First-principles data

## trigonal CsScCdCl₆(112̄0) (space group P312, #149), 6.7 Å film
DFT-PBEsol results
E_vac − E_VBM: 7.47 eV

## orthorhombic LaScC(010) (space group Pmmn, #59), 18.3 Å film
r2SCAN+SOC results
near-Fermi-level density of states (DOS, window half-width ≈ 0.2 eV): 0.777 states/eV per atom

## monoclinic ScBiSe₃ (space group P2₁/m, #11)
PET-OMAD-S (machine-learned potential) results
E_form: -1.02 eV atom⁻¹

## rhombohedral Sr₃SeF₃ (space group R3̄, #148), V(F)⁰ defect, 28-atom cell
DFT-PBEsol results
net spin magnetic moment per cell: 1 μ_B
largest single-site spin moment (m_max): 0.021 μ_B

## hexagonal CrAl₃(0001) (space group P6₃/mmc, #194), 9.1 Å film
CHGNet 0.3.0 (machine-learned potential) results
surface energy γ: 0.61 J/m^2

## Fe2MnSnN (space group P4/mmm)
DFT-PBEsol results
remark: doubtful
lattice parameter a: 3.834 angstrom
c-axis length: 3.834 angstrom

## Mg5PdZn2 (space group Fmmm), Ag substituting for Pd, 1 in 8
DFT (r2SCAN) results
substitution energy: 0.94 eV

## cubic CrIrGa₂ (space group Fm3̄m, #225)
MS-B86bl results
remark: doubtful: it includes the strain energy of another functional's geometry
E_form: -0.32 eV atom⁻¹

## tetragonal UPTe (space group I4/mmm, #139), P(Te)⁰ defect, 30-atom cell, from the pure elements
DFT (r2SCAN) results
remark: doubtful: it includes the strain energy of another functional's geometry
formation energy E_f: -0.02 eV

## monoclinic Ag₅Te₂Se (space group C2/c, #15)
OFR2 results
remark: doubtful: it includes the strain energy of another functional's geometry
E_form: 0.00 eV atom⁻¹

## tetragonal Ni₂Cu(001) (space group I4₁/amd, #141), 10.5 Å film
DFT-PBEsol results
near-Fermi-level density of states (DOS, window half-width ≈ 0.2 eV): 1.273 states/eV per atom
largest single-site spin moment (m_max): 0.606 μ_B

## hexagonal Hf₅Si₃ (space group P6₃/mcm, #193), Rh(Hf) defect (15-fold site), 1 in 20
hybrid DFT (HSE06) results
substitution energy: 1.02 eV

## rhombohedral Sc₃HfPd₄(112̄0) (space group R3̄m, #166), 11.6 Å film
HISS results
near-Fermi-level density of states (DOS, window half-width ≈ 0.2 eV): 0.477 states/eV per atom

## stannite Cu₂HgGeS₄, Pd(Cu) defect, 1 in 8
r2SCAN0 results
remark: doubtful
net spin magnetic moment per cell: 1 μ_B
largest single-site spin moment (m_max): 0.473 μ_B

## rhombohedral Pd₂Ni₂Zn₃(101̄1) (space group R3̄m, #166), 3.5 Å film
TM results
near-Fermi-level density of states (DOS, window half-width ≈ 0.2 eV): 0.505 states/eV per atom

## chalcopyrite ZnSiP₂ (space group I4̄2d, #122), Sb(Si) defect, 1 in 8
DFT-PBEsol results
substitution energy: 2.17 eV

## monoclinic Sr₃Si₂As₄ (space group C2/c, #15)
DFT (r2SCAN) results
lattice parameter a: 9.244 angstrom
b lattice parameter: 16.91 angstrom
c-axis length: 7.418 angstrom
volumetric mass density: 4.203 g cm⁻³
average nearest-neighbor distance ⟨dNN⟩: 2.616 angstrom
β angle of the conventional unit cell: 122.5 °
experimental value: a = 9.205, b = 16.83, c = 7.376 Å (diffraction structure determination, on the paper's own axes)

## tetragonal Mg₂ZrPt₉ (space group P4/mmm, #123), V(Mg)⁰ defect, 24-atom cell, from the pure elements
r2SCAN+SOC results
remark: doubtful: it includes the strain energy of another functional's geometry
formation energy E_f: 3.42 eV

## orthorhombic ZnHg₂SSe₂ (space group Cmc2₁, #36)
Stillinger-Weber (force field) results
Debye temperature from elastic constants: 208.9 K

## ZrRh5P (space group P4/mmm), neutral H interstitial, 28-atom cell
DFT (r2SCAN) results
maximum atomic displacement in the host lattice: 0.075 angstrom

## tetragonal MgScZr₂(110) (space group P4mm, #99), 4.5 Å film
HSE03 results
near-Fermi-level density of states (DOS, window half-width ≈ 0.2 eV): 1.047 states/eV per atom

## TaMoN (space group P4/nmm), Na substituting for Mo, 1 in 8
hybrid DFT (HSE06) results
near-Fermi-level density of states (DOS, window half-width ≈ 0.4 eV): 0.238 states/eV per atom

## α-NbPd₃, Si(Pd) defect (site 1 of 2), 16.7% Si
DFT-PBEsol results
near-Fermi-level density of states (DOS, window half-width ≈ 0.4 eV): 0.633 states/eV per atom

## orthorhombic Sr₃AsBi(100) (space group Pmmn, #59), 7.2 Å film
DFT (LDA) results
remark: doubtful: it includes the strain energy of another functional's geometry
surface energy γ: 0.82 J/m^2